We ran DFT-LDA on Br1 I1 Ni1 (space group R3m, rhombohedral) (-2% (0001) biaxial strain) and found that its largest spin moment on one atom is 1.173 μB.
We ran PET-OMAD-S (machine-learned potential) on HfN (space group P63mc) and found that its elastic Debye temperature is 347.4 K. When HfN (NaCl type, Fm-3m) is measured, the Debye temperature is 291 K (298 K, diffraction, X-ray Debye-Waller factors).
When Ba2Zn3As2O2 (space group I4/mmm) (-1.5% biaxial strain in the (100) plane) is calculated with PBEsol+D3, the energy relative to the unstrained cell is 3.536 meV/atom and the mean in-plane stress, positive in tension is -2.215 GPa.
When ordered Ga<sub>0.25</sub>Al<sub>0.75</sub>N (space group Pm, monoclinic) is calculated with WC, the computed smallest direct gap is 3.578 eV. In the lab, Ga0.25Al0.75N (alloy, wurtzite, P63mc) shows a band gap of 5.25 eV (film, 300 K, deep-UV photoluminescence).
We ran MACE-MPA-0 (machine-learned potential) on perovskite KCoF<sub>3</sub> and found that its volume is 14.3 Å³/atom. As measured, KCoF3 (Pm-3m) has a volume of 13.49 Å³/atom (diffraction).
When Cu2O (space group Pn-3m) (+0.75% uniaxial strain along [001]) is calculated with HSEsol, the computed band gap is 1.89 eV. Measurements on unstrained Cu2O (cuprite, Pn-3m) find a band gap of 2.1 eV.
We ran LDA (VWN) on CuAu-I-type GaAs<sub>0.5</sub>Sb<sub>0.5</sub> (in the In<sub>2</sub>AsSb lattice) and found that its density of states within about 0.2 eV of the Fermi level is 0.471 states/eV per atom.
We ran PBE+D3(BJ) on Cd2Mg6S5Se3 (space group P3m1) (+3% biaxial strain in the (0001) plane, other dimensions held) and found that its hole mass (harmonic mean over directions) is 0.461 m_e.
When ordered Mg<sub>0.5</sub>Cd<sub>0.5</sub>SnO<sub>3</sub> (space group R3, rhombohedral) (+1.5% (10-10) biaxial strain) is calculated with DFT (PBEsol), the volume is 12.4 Å³/atom.
When ordered Ga<sub>0.5</sub>Al<sub>0.5</sub>P (space group R3m, rhombohedral) is calculated with r2SCAN meta-GGA, the elastic constant C13 is 42.59 GPa, the elastic constant C33 is 185.0 GPa, the elastic constant C44 is 48.82 GPa, the Poisson's ratio (Hill average) is 0.245, the Vickers hardness (empirical estimate) is 8.338 GPa and the longitudinal speed of sound in a polycrystal is 7.108 km/s.
We ran DFT-LDA on tetragonal BaTiO<sub>3</sub> and found that its mean electronic relative permittivity is 6.196, its long-wavelength refractive index (mean over directions) is 2.489 and its birefringence (extraordinary less ordinary index) is -0.161. As measured, it has an electronic permittivity of 5.8 (from n squared), a refractive index of 2.4 (average index) and a size of the birefringence of 0.064 (single crystal, at 600 nm).
We ran DFT (PBEsol) on Sb1 Se3 (space group P4/mmm, tetragonal) (under +5.4% shear between [001] and [100]) and found that its mean distance to the nearest neighbour is 2.812 Å, its shortest distance from Se to its first shell of neighbours is 2.795 Å and its longest distance from Se to its first shell of neighbours is 2.889 Å.
We ran Tersoff (force field) on ordered Ge<sub>0.125</sub>Si<sub>0.875</sub> (space group P-43m, cubic) (-3.6% biaxial strain in (001), no Poisson relaxation) and found that its energy relative to the unstrained cell is 37.86 meV/atom and its mean in-plane stress, positive in tension is -8.932 GPa.
When Pb1 Te2 Zn1 (space group I4/mcm, tetragonal) is calculated with DFT (PBE), the lowest optical phonon at the zone centre (negative if imaginary) is -34.27 cm⁻¹.
We ran DFT (PBEsol) on Cu1 W1 (space group P4/mmm, tetragonal) and found that its density of states within about 0.2 eV of the Fermi level is 0.784 states/eV per atom and its mean Fermi velocity is 4.916 10⁵ m/s.
When SrLa2Cu2O6 (space group I4/mmm) (-3% uniaxial strain along [100]) is calculated with DFT (PBEsol), the density of states within about 0.4 eV of the Fermi level is 0.157 states/eV per atom, the energy relative to the unstrained cell is 9.049 meV/atom and the uniaxial stress, positive in tension is -7.493 GPa.